Simulation summary

With DFT-r2SCAN, we obtain for Hg2ZnCdS4 (space group Pm) (2 + 2 superlattice) a hole effective mass (harmonic mean over directions) of 0.243 m0.
Calculations on tetragonal Rh₆CoNi (space group P4/mmm) (periodic 1/1 multilayer) with TM yield a mean density of states in a window of roughly ±0.4 eV centred on EF of 1.320 states/eV per atom, a spin polarization near the Fermi level of -4.37 % and a largest single-site spin moment (m_max) of 1.939 μ_B.
Calculations on orthorhombic Ti₆SnGeN₂ (space group Amm2) (periodic 1/1 multilayer) with DFT-PBEsol yield a calculated Eg of 0.00 eV.
With DFT-HSE06, we obtain for orthorhombic SnSeS (space group I2₁2₁2₁) (periodic 1/1 multilayer) a hole effective mass (harmonic mean over directions) of 0.666 m0.
With DFT-HSE06, we obtain for orthorhombic Mg₂TiGeO₆ (space group Amm2) (periodic 2/2 multilayer) an avg. distance from Ti to its 6 NNs of 1.954 Å.
With r2SCAN-L, we obtain for tetragonal Pt₂InGaSi₂ (space group P4̄m2) (periodic 1/1 multilayer) a mean density of states in a window of roughly ±0.4 eV centred on EF of 0.335 states/eV per atom.
With DFT-PBEsol, we obtain for tetragonal Zn₂SeS (space group P4̄m2) (periodic 2/2 multilayer) an atomic volume of 20.7 Å^3/atom.
With AM05, we obtain for tetragonal NbVRu₄Zn₂ (space group P4/mmm) (periodic 2/2 multilayer) a mean density of states in a window of roughly ±0.4 eV centred on EF of 0.676 states/eV per atom.
Calculations on cubic Mn₂FeGe (space group F4̄3m) with optB86b-vdW (remark: doubtful: the average over energy may be far from the value at the Fermi level itself, and can even change the other way) yield a spin polarization near the Fermi level of 60.51 %.
Calculations on rhombohedral CdHgSeS (space group R3m) (periodic 1/1 multilayer) with PET-OMAD-S (machine-learned potential) yield a heat of formation of -0.28 eV atom⁻¹.
Calculations on hexagonal AlB₂ (space group P6/mmm) with AM05 yield a mean density of states in a window of roughly ±0.4 eV centred on EF of 0.124 states/eV per atom.
Calculations on a sheet of In₂O (double layer, interlayer rotation 180°, In over a subsurface In site) with rev-vdW-DF2 (remark: doubtful) yield a bilayer binding energy of 0.325 J/m^2.
With PET-OMat-S (machine-learned potential), we obtain for FeCoNiPt (space group Pm) (2 + 2 superlattice) a heat of formation of -0.12 eV atom⁻¹.
Calculations on tetragonal MgCdTeSe (space group P4mm) (periodic 4/4 multilayer) with PET-OMAD-S (machine-learned potential) yield a heat of formation of -0.67 eV atom⁻¹.
Calculations on cubic Ti₃Sn (space group Pm3̄m) with DFT-r2SCAN yield a mean density of states in a window of roughly ±0.4 eV centred on EF of 1.344 states/eV per atom.
With PET-OMat-S (machine-learned potential), we obtain for hexagonal Y₂Co₃Ru₃Ni₄ (space group P6/mmm) (periodic 1/1 multilayer) a heat of formation of -0.13 eV atom⁻¹.
With DFT (LDA), we obtain for tetragonal Ti₄Fe₂IrRh (space group P4/mmm) (periodic 1/1 multilayer) a total magnetic moment per atom of 0.15 μ_B/atom.
With DFT-PBEsol, we obtain for rhombohedral MgSc₂O (space group R3̄m) a mean density of states in a window of roughly ±0.4 eV centred on EF of 0.605 states/eV per atom, a shear modulus (VRH average) of 42.08 GPa, an aggregate Young's modulus Y (VRH) of 107.5 GPa, a C11 of 179.9 GPa, a C12 of 33.55 GPa and a C13 of 37.63 GPa.
With DFT-HSE06, we obtain for trigonal Na₂SrS₂ (space group P3̄m1) a heat of formation of -1.60 eV atom⁻¹.
With DFT-PBEsol, we obtain for orthorhombic YZrCo₂Al (space group Imm2) a mean density of states in a window of roughly ±0.4 eV centred on EF of 0.953 states/eV per atom.
Calculations on RuNiAu2 (space group P4mm) with DFT-PBEsol yield a mean density of states in a window of roughly ±0.4 eV centred on EF of 1.046 states/eV per atom.
With DFT-PBEsol, we obtain for cubic ZrS₂ (space group Fm3̄m) a mean density of states in a window of roughly ±0.4 eV centred on EF of 0.379 states/eV per atom.
Calculations on tetragonal ZrCuSiP (space group P4/nmm) with DFT-HSE06 yield a mean density of states in a window of roughly ±0.4 eV centred on EF of 0.131 states/eV per atom.
With DFT-HSE06, we obtain for tetragonal GeS₂ (space group I4̄2d) an atomic volume of 24.6 Å^3/atom. Experimentally, GeS2 (I-42d) has a volume of 22.88 Å³/atom (diffraction).
Calculations on orthorhombic HfTiPd₂Ni₂Al₂ (space group Pmn2₁) (periodic 2/2 multilayer) with DFT-r2SCAN yield an avg. distance from Ti to its 8 NNs of 2.616 Å.
Calculations on monoclinic Hf₃Pt₂Ni (space group P2₁/m) with DFT-PBEsol yield a mean density of states in a window of roughly ±0.4 eV centred on EF of 0.691 states/eV per atom.
With SCAN, we obtain for tetragonal Ta₂Zr₂In₂AlGa (space group P4mm) (periodic 1/1 multilayer) an atomic volume of 18.8 Å^3/atom.
Calculations on tetragonal TiCdMg₂ (space group P4/mmm) with SevenNet-0 (machine-learned potential) yield an atomic volume of 20.4 Å^3/atom.
Calculations on monoclinic LaCl₂I (space group P2₁/m) with MACE-MPA-0 (machine-learned potential) yield a shear modulus (VRH average) of 15.02 GPa, an aggregate Young's modulus Y (VRH) of 37.93 GPa, a maximum zone-centre vibrational frequency of the computational cell of 213.4 cm-1, a Poisson's ratio (Voigt–Reuss–Hill average) of 0.263, a polycrystalline P-wave velocity of 3.224 km/s and a S-wave velocity of the polycrystalline material of 1.828 km/s.
Calculations on tetragonal NbAl (space group I4₁/amd) with PET-OMat-S (machine-learned potential) yield a heat of formation of -0.22 eV atom⁻¹.
Calculations on rhombohedral RbAlAsH (space group R3m) with TASK (remark: doubtful) yield a hole effective mass (harmonic mean over directions) of 0.441 m0.
With DFT-r2SCAN, we obtain for monoclinic Pb₂Si₅Ge₅ (space group Pm) (periodic 1/1 multilayer) a calculated Eg of 0.00 eV.